Compound; Space group; System; Theory; Remark; Result; experiment
Cu2 S2 Si1 Te2 Zn1; C2, #5; -; PBEsol+D3(BJ); -; atomic volume 20.7 Å3/atom; -
Lu1 O8 P1 Sb1 Y1; I-4m2, #119; cell parameters taken from YLuPAsO8; HISS; -; calculated E_g (direct) 6.326 eV; -
Al1 Cu2 Ni2; I4/mmm, #139; +2% (001) biaxial strain, out-of-plane dimension fixed; PET-OMat-S (machine-learned potential); without LO-TO splitting; highest phonon wavenumber at q = 0 (without LO–TO splitting) 301 cm-1; -
chalcopyrite cadmium germanium arsenide; I-42d, #122; ε_[110] = +1.5%, uniaxial; MACE-MPA-0+D3(BJ) (machine-learned potential); without LO-TO splitting; highest phonon wavenumber at q = 0 (without LO–TO splitting) 251 cm-1; CdGeAs2 (I-42d): highest zone-centre phonon 274 cm⁻¹ (at room temperature, by Raman scattering, on a slice of an ingot)
Cl6 Rb2 Ta1; Fm-3m, #225; -; r2SCAN; -; atomic volume 28.3 Å3/atom; -
Mo2 Pt1 Ta1; Ama2, #40; -; LDA (VWN); -; electronic density of states near the Fermi level (within about 0.2 eV) 1.083 states/eV per atom; -
Cu6 Ga2 N1; Fm-3m, #225; -; PBEsol; doubtful; electronic density of states near the Fermi level (within about 0.2 eV) 0.399 states/eV per atom; -
Cd3In3P3Se2S; Cm; at 1.5 GPa; GLLB-SC; -; calculated VBM–CBM gap 1.49 eV; -
Al4 Mo3 Rh1; Cmmm, #65; cell parameters taken from Ru3RhAl4; HSE06; -; calculated VBM–CBM gap 0.00 eV; -
HfNb2; P-6m2; -; HSE06; -; formation energy from the elements 0.25 eV atom⁻¹; -
Be2 Cd3 Se5; R3m, #160; cell parameters taken from Be2Zn3Se5; r2SCAN; without LO-TO splitting; highest phonon wavenumber at q = 0 (without LO–TO splitting) 638 cm-1; -
TaNb4CN4; P3m1; -; PBEsol; -; formation energy from the elements -1.13 eV atom⁻¹; -